First-principles data

## spinel CoCr2O4 (Fd-3m)
hybrid DFT (HSE06) results
highest zone-centre vibrational wavenumber from HSE06, excluding the LO shift: 700 cm⁻¹
maximum IR mode intensity calculated with HSE06: 3299 km/mol per formula unit
volume-normalized sum of all IR mode intensities calculated with HSE06: 67.48 km/mol per Å³
HSE06 IR intensity ratio I_max/ΣI: 68 %
HSE06 frequency of the most intense IR mode: 478 cm⁻¹
measured: highest zone-centre phonon = 692 cm⁻¹ (spinel, single crystal, 10 K, Raman scattering)